DFT results

Q: What does LDA give for Ti3In [P63/mmc] (on the lattice of Ti3Al) (remark: doubtful)?
A: The density of states within about 0.2 eV of the Fermi level is 0.788 states/eV per atom.

Task: estimate the PBEsol result for ScHfCo2 [Pm-3m, cubic].
Answer: density of states within about 0.4 eV of the Fermi level 0.679 states/eV per atom, spin polarisation near the Fermi level 8.29 % and largest spin moment on one atom 0.538 μB

Task: estimate the rev-vdW-DF2 result for TiCl4 [P2/c, monoclinic] (biaxially strained by -0.8% in the (001) plane).
Answer: energy relative to the unstrained cell 0.259 meV/atom and mean in-plane stress, positive in tension -0.225 GPa

Q: What does PBEsol give for HfZrCu [I4mm]?
A: The formation energy is -0.15 eV/atom.

Q: What does TPSS give for LaIn2Sn [P4/mmm, tetragonal] (biaxially strained by +0.5% in the (110) plane)?
A: The calculated band gap is 0.00 eV.

Experiment gives Li2AgIn (F-43m) a volume of 17.74 Å³/atom (diffraction).
Q: What does vdW-DF-C09 give for Li2AgIn [F-43m]?
A: The volume is 17.2 Å³/atom.

Q: What does vdW-DF2 give for Li3Au [Fm-3m]?
A: The elastic constant C44 is 26.94 GPa and the Poisson's ratio (Hill average) is 0.343.

Task: estimate the PET-MAD-S 1.6 (machine-learned potential) result for ZrMoN2 [P-3m1, trigonal] (biaxially strained by +1.5% in the (11-20) plane).
Answer: energy relative to the unstrained cell 7.721 meV/atom and mean in-plane stress, positive in tension 7.436 GPa

Task: estimate the PBEsol result for GeSi2O6 [C2, monoclinic] (biaxially strained by +1% in the (010) plane).
Answer: calculated band gap 4.29 eV

Q: What does revPBE+D3(BJ) give for In2AlN2Sb [P3m1, trigonal]?
A: The volume is 17.6 Å³/atom.

Task: estimate the PBEsol result for Ti4PdPt3Sn4 [P-43m].
Answer: hole mass (harmonic mean over directions) 0.778 m_e, shear modulus (Hill average) 58.72 GPa, Young's modulus (Hill average) 155.4 GPa, elastic constant C11 209.5 GPa and elastic constant C12 115.6 GPa

Q: What does MACE-MPA-0 (machine-learned potential) give for PbSrSn2O6 [P4/mmm]?
A: The shear modulus (Hill average) is 81.79 GPa, the Young's modulus (Hill average) is 205.5 GPa, the elastic constant C11 is 260.8 GPa, the elastic constant C12 is 80.31 GPa, the elastic constant C13 is 80.13 GPa and the elastic constant C33 is 262.9 GPa.

Q: What does PET-OMat-S (machine-learned potential) give for ordered Hf0.2Zr0.4Ti0.4N [Immm, orthorhombic] (biaxially strained by +1% in the (001) plane)?
A: The energy relative to the unstrained cell is 3.124 meV/atom and the mean in-plane stress, positive in tension is 4.447 GPa.

Task: estimate the LDA result for Ti2CrCN2 [P-3m1, trigonal].
Answer: net magnetic moment 0.37 μB/atom

Q: What does LDA give for KTiSe2 [R3m, rhombohedral] (biaxially strained by -3% in the (0001) plane)?
A: The density of states within about 0.2 eV of the Fermi level is 0.665 states/eV per atom, the mean Fermi velocity is 2.876 10⁵ m/s and the largest spin moment on one atom is 0.000 μB.

Q: What does PBEsol give for In4P2NSb [R3m, rhombohedral]?
A: The volume is 24.7 Å³/atom.

When GeO2 (P42/mnm) is measured, the volume is 9.22 Å³/atom (diffraction).
Task: estimate the MACE-MPA-0 (machine-learned potential) result for GeO2 [P41212].
Answer: volume 16.1 Å³/atom

In experiments on unstrained MgSiO3 (enstatite, Pbca), the band gap is 8.8 eV (300 K, normal-incidence specular reflectance).
Q: What does PBE0 give for high-temperature clinoenstatite (MgSiO3) [C2/c, monoclinic] (biaxially strained by +3% in the (001) plane)?
A: The calculated smallest direct gap is 7.399 eV.

Q: What does PBEsol give for CuO [P42/mmc] (-1% uniaxial strain along [100])?
A: The density of states within about 0.2 eV of the Fermi level is 0.546 states/eV per atom, the mean Fermi velocity is 3.016 10⁵ m/s, the energy relative to the unstrained cell is 0.624 meV/atom and the uniaxial stress, positive in tension is -1.825 GPa.

Task: estimate the LDA result for PbSi4CGe4 [Imm2, orthorhombic] (biaxially strained by +3% in the (001) plane, cell otherwise fixed).
Answer: energy relative to the unstrained cell 19.89 meV/atom and mean in-plane stress, positive in tension 5.137 GPa

Q: What does rSCAN give for a 2D sheet of GeS (remark: doubtful: it relaxed to a cell whose proportions differ from the given one's by over 8%)?
A: The electron affinity is 3.40 eV.

Task: estimate the r²SCAN result for WReSe4 [P-6m2, hexagonal].
Answer: density of states within about 0.2 eV of the Fermi level 0.612 states/eV per atom

Q: What does PBE0 give for Zn2GeHfO6 [R3, rhombohedral]?
A: The calculated smallest direct gap is 5.545 eV.

Q: What does PBE give for Sr6GaAs5 [P6_3/mcm, hexagonal]?
A: The calculated smallest direct gap is 0.929 eV.

Q: What does rVV10 give for GaB3N2P2 [Pmm2, orthorhombic]?
A: The calculated band gap is 0.57 eV.

Q: What does PBE+D3(BJ) give for 1T-PtSe2 [P-3m1, trigonal] ([1-100]–[0001] shear strain: +1.5%) (remark: without LO-TO splitting)?
A: The highest zone-center phonon frequency is 217 cm-1.

Task: estimate the PBEsol result for ordered Hf0.25Zr0.75O2 [Amm2, orthorhombic] (+0.5% [100] uniaxial strain).
Answer: lattice constant a 3.597 Å, lattice constant b 7.133 Å, lattice constant c 10.32 Å, density 7.272 g/cm³, mean distance to the nearest neighbour 2.071 Å and shortest distance from Hf to its first shell of neighbours 2.060 Å

Q: What does CHGNet 0.3.0 (machine-learned potential) give for TaV2MoO6 [R3, rhombohedral] (remark: doubtful: it relaxed to a cell whose proportions differ from the given one's by over 8%)?
A: The shear modulus (Hill average) is 28.83 GPa, the Young's modulus (Hill average) is 79.03 GPa, the elastic constant C11 is 141.9 GPa, the elastic constant C12 is 92.03 GPa, the elastic constant C13 is 81.36 GPa and the elastic constant C33 is 127.7 GPa.

Q: What does PBEsol give for AuAg2 [P-3m1, trigonal]?
A: The lowest optical phonon at the zone centre (negative if imaginary) is 57.91 cm⁻¹.

Q: What does SevenNet-l3i5 (machine-learned potential) give for ordered Sr0.5Ca0.5TiO3 [Fm-3m, cubic]?
A: The volume is 12.0 Å³/atom.

Q: What does LDA give for AlBSb2 [R3m, rhombohedral]?
A: The volume is 22.8 Å³/atom.

Task: estimate the PET-OMAD-S (machine-learned potential) result for ordered CdTe0.25Se0.75 [P-43m, cubic].
Answer: lowest optical phonon at the zone centre (negative if imaginary) 37.23 cm⁻¹